MAX-phase Ta2GaC / r²SCAN / mean atomic volume 14.2 Å³/atom
PtAuZn2 (space group #65) / GGA-PBE / net magnetic moment μ 0.00 μ_B/atom
Cs2Cu9Se6 (space group #10) / r²SCAN / mean atomic volume 21.7 Å³/atom
Hf2Bi (space group #139) / r2SCAN+rVV10 / mean atomic volume 22.5 Å³/atom
KHgSbS3 (space group #15) / r2SCAN+rVV10 / ΔH_f -0.66 eV atom⁻¹
FeGe2 (space group I4/mcm) / GGA-PBE / ΔH_f -0.07 eV atom⁻¹
Cu Σ5(210) grain boundary co-doped with C and Zr / GGA-PBE / work of separation per unit area 2.61 J m-2 / grain-boundary segregation energy E_seg -1.60 eV per solute / segregation energy of the least favorably bound solute -1.76 eV / expansion normal to the grain boundary 1.06 angstrom
ZrVGe (space group #139) / r2SCAN+rVV10 / maximum local magnetic moment 1.20 μB / magnetization 0.00 T / magnitude of the spin polarisation P at the Fermi energy 0.0 % / lowest energy among non-FM spin configurations, referenced to FM -41 meV per magnetic atom
L21 Cu2MnIn, (110)-oriented surface / learned potential, on a structure that it relaxed and DFT didn't / adsorption energy of atomic hydrogen with the structure optimized and evaluated by a machine-learning potential -0.33 eV
ZnAl2Te4 (space group #31) / GGA-PBEsol / computed E_g^dir 1.46 eV
B2 LaZn / GGA-PBE / ΔH_f -0.32 eV atom⁻¹; vs measured: formation enthalpy -60 kJ/mol (give or take 0.053, at 298 K, by solution calorimetry in tin)
LuAlO3 (space group #161) / DD-r2SCANH with spin-orbit coupling / DD-r2SCANH minimum direct gap minus fundamental gap 0.00 eV
ZrP2S7 (space group #70) / HSE / computed E_g 2.50 eV
Cu2ZrGeS4 (space group #8) / r²SCAN / crystal density 4.69 g/cc
Ra2SiS4 (space group #11) / r²SCAN / net magnetic moment μ 0.00 μ_B/atom
Li2HfBr6 (space group #148) / r2SCAN+rVV10 / ΔH_f -1.68 eV atom⁻¹